Simulation summary

| formula | space group | functional | result | observed |
|---|---|---|---|---|
| GdY3Au4 | Im-3m | r2SCAN | D_calc 10.84 g/cm3; energy relative to the most stable decomposition products 39 meV/atom; cohesion energy 4.66 eV/atom; density of states at the Fermi level 0.55 per eV per atom | - |
| Na2TiN2 | P42/mcm | HSE06 | calculated band gap 3.0 eV | - |
| La2CdO2Se2 | P42/nmc | HSE06 | calculated band gap 3.1 eV | band gap 3.3 eV (tetragonal, approximate) |
| Gd2Cl3 | C2/m | r2SCAN+rVV10 | mean atomic volume 27 Å³ per atom | volume 26.74 Å³/atom (diffraction) |